Ba3ZnTa2O9 (P-3m1): calculated and measured properties

### Lattice constant c
| source | value | notes |
|---|---|---|
| r2SCAN meta-GGA | 7.123 Å | calculated |
| lab | 7.088 Å | hexagonal ordered perovskite, ceramic, sintered 1550 C for 2 h |
| lab | 7.093 Å | perovskite, hexagonal cell, ceramic, sintered 1650 C, 2 h |
| lab | 7.108 Å | hexagonal ordered perovskite, ceramic, sintered 1350 C for 120 h |
| lab | 7.087 Å | hexagonal perovskite, ceramic, 298 K |

### Debye temperature
| source | value | notes |
|---|---|---|
| r2SCAN meta-GGA | 423 K | calculated |
| lab | 339 K | polycrystal, calorimetric, T^3 fit of the heat capacity |

### Density
| source | value | notes |
|---|---|---|
| r2SCAN meta-GGA | 7.92 g/cm³ | calculated |
| r2SCAN+rVV10 | 8 g/cm³ | calculated |
| r2SCANh | 7.97 g/cm³ | calculated |
| HSEsol | 8.15 g/cm³ | calculated |
| HSE06 hybrid DFT | 7.93 g/cm³ | calculated |
| lab | 7.92 g/cm³ | 1:2 ordered hexagonal perovskite, theoretical density from lattice parameters |